First-principles data

compound & space group & system & method & remark & calculated E_gap [eV] & observed \\
\hline
kesterite Cu2ZnGeTe4 & - & - & DFT (LDA) & - & 0.00 & - \\
PdNiSi2 & Pmn21 & - & r²SCAN+rVV10 & - & 0.00 & - \\
Sr2TiMnO6 & P4/mmm & at 12 GPa & DFT (r2SCAN) & not the ground state & 0.00 & - \\
LiNbMoO6 & R3 & - & DFT-PBEsol & - & 2.53 & - \\
BaSrZr2O6 & P4/mmm & - & DFT-PBEsol & - & 3.22 & - \\
NiAs-type MoN & P63/mmc & +0.75% uniaxial strain along [1-100] & DFT (r2SCAN) & - & 0.00 & unstrained MoN (phase not stated): band gap 0 eV (a metal, no gap) \\
Ga8P3NAs4 & R3m & +0.75% biaxial strain in the (0001) plane & DFT-PBEsol & - & 0.00 & - \\
D019 Ti3Ga & P63/mmc & +1.5% biaxial strain in the (0001) plane & DFT (LDA) & - & 0.00 & - \\
Ti2TaN3 & Immm & - & DFT (LDA) & - & 0.00 & - \\
AlPb2TaO6 & Pmm2 & at the lattice parameters of ScPb2TaO6 & mBJ & - & 3.51 & - \\
4H-silicon carbide & - & +1.2% equibiaxial strain in (0001) & PBE0@PBE & - & 3.83 & unstrained SiC (4H, P63mc): band gap 3.26 eV (indirect) \\
Pd7Se2 & P21/c & - & DFT (LDA) & - & 0.00 & - \\
LaBiAl2O6 & R32 & +2% biaxial strain in the (0001) plane, other dimensions held & DFT (r2SCAN) & - & 3.06 & - \\
In3GaAlP5 & Imm2 & sheared by +3.6% between the [100] and [010] axes & AM05 & - & 1.16 & - \\
zinc indium selenide & I-4 & - & hybrid DFT (HSE06) & - & 1.84 & band gap 1.82 eV \\
SrCdF4 & P4/mmm & - & hybrid DFT (HSE06) & - & 6.24 & - \\
AlBN2 & P-3m1 & - & HSE06@PBE & - & 3.42 & - \\
aluminium oxychloride & - & two-dimensional structure & HSEsol & - & 7.39 & - \\
CaGeMoO6 & P312 & on the lattice of SrGeMoO6 & revPBE & - & 1.94 & - \\
TiPtSi2 & P21/m & +0.75% equibiaxial strain in (001) & DFT-PBEsol & - & 0.00 & - \\
HfZrGe2O8 & I-4 & +1.6% equibiaxial strain in (001), other strain components zero & DFT-PBEsol & - & 3.57 & - \\
Cu2InGaS4 & I-4 & -1.5% biaxial strain in the (001) plane & DFT (r2SCAN) & - & 0.67 & - \\
CsCl-type osmium monosilicide & - & sheared by +1.5% between the [110] and [001] axes & DFT (r2SCAN) & - & 0.00 & unstrained OsSi (cubic FeSi type, P213): band gap 0.34 eV (300 K) \\
TeF4 & P212121 & +4.5% shear strain between [001] and [010] & HSE06@PBE & - & 5.19 & - \\